DFT results

| crystal | symmetry | system | theory | remark | result | measured |
|---|---|---|---|---|---|---|
| ScAgGa | P-6m2 | neutral Sc vacancy, 36-atom cell | r2SCAN+SOC | - | density of states within about 0.4 eV of the Fermi level 0.527 states/eV per atom | - |
| Bi2Rb2Sc2Se | I4/mmm | - | HISS | - | density of states within about 0.4 eV of the Fermi level 0.154 states/eV per atom | - |
| AuRh2Sc5 | Fmmm | - | r2SCAN-L | - | density of states within about 0.4 eV of the Fermi level 0.936 states/eV per atom | - |
| Mo5Ge3 | C2/c | Zn substituting for Ge (next to 10 Mo), 1 in 12 | DFT-PBEsol | - | density of states within about 0.4 eV of the Fermi level 0.617 states/eV per atom | - |
| LaPd4Al | Cmmm | neutral La vacancy, 36-atom cell | DFT-HSE06 | - | density of states within about 0.4 eV of the Fermi level 0.267 states/eV per atom | - |
| Mn2O8V3 | C2/m | bismuth substituting for manganese (Bi_Mn), substituted fraction x = 1/4 | DFT-r2SCAN | - | density of states within about 0.4 eV of the Fermi level 0.266 states/eV per atom; spin polarisation near the Fermi level 99.62 %; net spin moment of the cell 22 μB; largest spin moment on one atom 4.295 μB | - |
| C4HfNb2Ta | R3m | boron substituting for carbon (B_C) (next to 3 Hf and 3 Nb), substituted fraction x = 1/16 | DFT-r2SCAN | - | density of states within about 0.4 eV of the Fermi level 0.300 states/eV per atom | - |
| Bi8NiPd3Pt4 | P-3m1 | - | DFT-r2SCAN | - | density of states within about 0.4 eV of the Fermi level 0.483 states/eV per atom; energy of mixing from NiPtBi2 and PdPtBi2 in the P-3m1 structure 7.236 meV/atom | - |
| BaMoF6 | R-3 | - | vdW-DF | - | density of states within about 0.4 eV of the Fermi level 0.521 states/eV per atom; spin polarisation near the Fermi level 100 %; largest spin moment on one atom 1.636 μB | - |
| C3Mo2Nb2 | C2/m | scandium substituting for niobium (Sc_Nb), substituted fraction x = 1/8 | MS-B86bl | - | density of states within about 0.4 eV of the Fermi level 0.382 states/eV per atom | - |
| MnMo6Te6 | C2/m | - | DFT-r2SCAN | not the ground state | density of states within about 0.4 eV of the Fermi level 0.181 states/eV per atom; spin polarisation near the Fermi level -16.62 %; largest spin moment on one atom 4.424 μB | - |
| InTi2 | Cmcm | gallium substituting for indium (Ga_In), substituted fraction x = 1/12 | r2SCAN+SOC | - | density of states within about 0.4 eV of the Fermi level 0.975 states/eV per atom | - |
| WMoGeSi3 | P4mm | In substituting for Si (next to 1 Ge, 4 Mo, 4 Si and 1 W), under +0.75% of biaxial strain in the (001) plane, 16.7% In | DFT-PBEsol | - | density of states within about 0.4 eV of the Fermi level 0.274 states/eV per atom | - |
| V2Ir3Al | P4/mmm | Ge substituting for Al, 1 in 4 | r2SCAN+SOC | - | density of states within about 0.4 eV of the Fermi level 0.741 states/eV per atom | - |
| CaFeRuSi2 | I-4m2 | osmium substituting for iron (Os_Fe), substituted fraction x = 1/5 | DFT-HSE06 | - | density of states within about 0.4 eV of the Fermi level 0.381 states/eV per atom | - |
| As2CdCu5S6Se2 | Pm | distant dopant pair | N12 | - | density of states within about 0.4 eV of the Fermi level 0.327 states/eV per atom | - |
| Mo2Se8TiW | Cm | antimony substituting for selenium (Sb_Se) (site 4 of 8), substituted fraction x = 1/16 | r2SCAN+D3(BJ) | - | density of states within about 0.4 eV of the Fermi level 0.314 states/eV per atom | - |
| B1 columbium carbide | - | - | r2SCAN+rVV10 | - | density of states within about 0.4 eV of the Fermi level 0.352 states/eV per atom | - |
| Cu2In2PdPtZr2 | P-4m2 | - | DFT (LDA) | - | density of states within about 0.4 eV of the Fermi level 0.418 states/eV per atom | - |
| MgNi2In | P4/mmm | - | AM05 | - | density of states within about 0.4 eV of the Fermi level 0.557 states/eV per atom | - |
| BaCu3O4 | Cmmm | lithium substituting for copper (Li_Cu) (site 1 of 2), with 16.7% lithium | DFT-PBEsol | doubtful: the moment doesn't fit the electron count, so bands are partly filled on this k-mesh | density of states within about 0.4 eV of the Fermi level 0.310 states/eV per atom; spin polarisation near the Fermi level 17.42 %; net spin moment of the cell 1.553 μB; largest spin moment on one atom 0.332 μB | - |
| Ba2CaSr | P4/mmm | - | BLYP | - | density of states within about 0.4 eV of the Fermi level 1.303 states/eV per atom | - |
| 2H-metallic silver | - | - | DFT (LDA) | - | density of states within about 0.4 eV of the Fermi level 0.281 states/eV per atom | - |
| Mg2Rh | I4/mcm | lithium substituting for magnesium (Li_Mg), substituted fraction x = 1/16 | DFT-r2SCAN | - | density of states within about 0.4 eV of the Fermi level 0.419 states/eV per atom | - |
| Al2Mg6Sr | P4/mmm | - | DFT-HSE06 | - | density of states within about 0.4 eV of the Fermi level 0.320 states/eV per atom | - |
| Fe6Ge6Sc | P6/mmm | - | DFT (LDA) | not the ground state | density of states within about 0.4 eV of the Fermi level 0.756 states/eV per atom; spin polarisation near the Fermi level -25.17 %; largest spin moment on one atom 2.121 μB | ordered moment 1.52 μB (for Fe, 2 K, powder neutron diffraction) |
| low-temperature orthorhombic lanthanum copper oxide | - | hafnium substituting for copper (Hf_Cu), substituted fraction x = 1/4 | DFT-r2SCAN | - | density of states within about 0.4 eV of the Fermi level 0.106 states/eV per atom | - |
| Zr5Ir3 | P63/mcm | - | DFT-r2SCAN | - | density of states within about 0.4 eV of the Fermi level 0.816 states/eV per atom | - |
| Hf3N7Ti3V | R3m | molybdenum substituting for hafnium (Mo_Hf) (site 1 of 3), with 11.1% molybdenum | DFT-r2SCAN | doubtful: the cells may differ in a second way, such as a distortion that only some of them made, so their differences needn't come from the stated change | density of states within about 0.4 eV of the Fermi level 0.373 states/eV per atom | - |
| CrMnCoSi | F-43m | neutral Mn-on-Si antisite, 32-atom cell | DFT-PBEsol | doubtful | density of states within about 0.4 eV of the Fermi level 0.560 states/eV per atom; spin polarisation near the Fermi level 51.34 %; net spin moment of the cell 18.96 μB; largest spin moment on one atom 2.730 μB | - |
| NTaTi | P3m1 | - | SCAN | - | density of states within about 0.4 eV of the Fermi level 0.293 states/eV per atom | - |
| ζ′-Au5Sn | - | - | optB88-vdW | - | density of states within about 0.4 eV of the Fermi level 0.280 states/eV per atom | - |